First-principles data

At the r²SCAN level, Mg₃ZrSn₂O₉ (P3̄m1) shows a mean atomic volume of 13.4 A^3/atom.
According to GGA-PBEsol, VSnS₄ (Cmmm) (P = 6 GPa) has a mean atomic volume of 19.0 A^3/atom.
According to GGA-PBE, NbO (Pm3̄m) (under biaxial strain of -2% in the (001) plane) has a mean atomic volume of 12.5 A^3/atom. In the lab, unstrained NbO (Pm-3m) shows a volume of 12.44 Å³/atom (diffraction).
At the GGA-PBEsol level, AuAg2PdIn (R3m) shows a mean atomic volume of 17.3 A^3/atom.